Computed values

TASK run on ordered Mg0.25Zn0.75Te (space group P-43m) finished: theoretical smallest direct gap = 2.670 eV; vs lab value: Mg0.25Zn0.75Te (alloy, F-43m): band gap 2.4 eV (UV-vis-NIR transmittance)
HSE06 run on In3GaAl3P7 (space group R3m), (0001) in-plane biaxial strain of +2%, no out-of-plane cell relaxation finished: theoretical smallest direct gap = 1.825 eV, energy relative to the unstrained cell = 10.24 meV/atom, mean in-plane stress, positive in tension = 3.575 GPa
HSE06 run on ordered Cs0.5Rb0.25K0.25CdP (space group C2/m) finished: theoretical smallest direct gap = 1.006 eV
MVS run on OsO4 (space group I-42m) finished: theoretical smallest direct gap = 3.942 eV
DD-RSH-CAM run on PbBr2 (space group Pnma), using the PbCl2 cell parameters finished: theoretical smallest direct gap = 4.377 eV
r2SCAN+rVV10 run on PbGeBr4 (space group P2/m) finished: theoretical smallest direct gap = 2.570 eV
HSE06+D3 run on VS2H (space group R3m), under uniaxial strain of +1% in the [1-100] direction finished: theoretical smallest direct gap = 2.989 eV, hole mass (harmonic mean over directions) = 1.321 m_e, energy relative to the unstrained cell = 0.824 meV/atom, uniaxial stress, positive in tension = 2.071 GPa
HSE06 run on CsTlF2 (space group Amm2), using the RbTlF2 cell parameters finished: theoretical smallest direct gap = 4.175 eV
rev-vdW-DF2 run on ordered MoSe0.25Te1.75 (space group P3m1) finished: theoretical smallest direct gap = 0.650 eV
HSE06+D3(BJ) run on C5H11NO2 (space group P2_1/c), P = 2 GPa finished: theoretical smallest direct gap = 7.545 eV
r2SCAN+D4 run on Al6TeSe2S3 (space group P3m1) finished: theoretical smallest direct gap = 1.695 eV
PBEsol+D3 run on Rb2AgLaCl6 (space group Fm-3m), -1.5% isotropic strain within the (110) plane finished: theoretical smallest direct gap = 3.519 eV
LDA run on Sc2H2FBr3 (space group P3m1) finished: theoretical smallest direct gap = 2.897 eV
HSE06@PBE run on CsO3Cl (space group R3m) finished: theoretical smallest direct gap = 6.869 eV
LDA run on cubic CsPbBr3 finished: theoretical smallest direct gap = 1.146 eV
r2SCAN run on SbNO2Cl6 (space group Cmmm) finished: theoretical smallest direct gap = 0.800 eV